First-principles data

Al₅AgS₈ (F4̄3m, No. 216) by DFT-r2SCAN -> computed smallest direct band-gap energy Eg,dir 1.96 eV, computed Eg (with SOC) 1.92 eV
(112̄0) La₃CSb surface (P6₃/mmc, No. 194) by DFT-r2SCAN -> electron work function 2.81 eV
RuNi₂Fe₂Mn₃Zr₄ (Amm2, No. 38) by DFT-r2SCAN -> density 7.63 g/cc, formation energy with respect to competing phases 78 meV per atom, crystal binding energy relative to isolated atoms 5.04 eV/atom, Fermi-level density of states 0.60 per eV per atom
C-type Dy₂O₃ by SCAN -> atomic volume 14.7 Å3/atom [experiment: volume 15.01 Å³/atom (diffraction)]
Ba₄SiTe₂ (I4̄2d, No. 122) by DFT-HSE06 -> computed Eg 1.06 eV
Zn₁₄CuTlS₁₆ (P4̄m2, No. 115) by r2SCANh -> atomic volume 19.9 Å3/atom
Sb2(TeO6)(SO4)2 (R-3) by DFT-r2SCAN -> shear modulus G 40 GPa, E-modulus 87 GPa
Al₅Ir₂Ni₅Si₃ (R3m, No. 160) by DFT-r2SCAN -> density 7.89 g/cc, formation energy with respect to competing phases 65 meV per atom, crystal binding energy relative to isolated atoms 5.26 eV/atom, Fermi-level density of states 0.31 per eV per atom
MoCrO₄ (Cmmm, No. 65) by r2SCAN+U -> atomic volume 10.6 Å3/atom
SbSiN (Pca2₁, No. 29) by DFT-r2SCAN -> B0 31 GPa
GdBa₃₅Ge₁₆O₄ (Pm, No. 6) by DFT-r2SCAN -> density 5.11 g/cc, formation energy with respect to competing phases 52 meV per atom, crystal binding energy relative to isolated atoms 3.57 eV/atom, Fermi-level density of states 0.00 per eV per atom
ZrTiFeNiSb2 (R3m) by r2SCAN+rVV10 -> total magnetic moment per atom 0.00 μB/atom
(010) ZnMg₂O₃ surface (Cmcm, No. 63) by DFT-r2SCAN -> surface energy 0.97 J m-2
CaMgTe2 (I-42d) by HSE06+D3 -> computed smallest direct band-gap energy Eg,dir 2.43 eV, computed Eg (with SOC) 2.32 eV, density 4.20 g/cc, formation energy with respect to competing phases 214 meV per atom
Fe₄B₆O₁₃ (I4̄2m, No. 121) by r2SCAN+U -> total magnetic moment per atom 0.00 μB/atom
(001) W₃Cs₂O₈F₄ surface (C2, No. 5) by DFT-r2SCAN -> surface energy 0.17 J m-2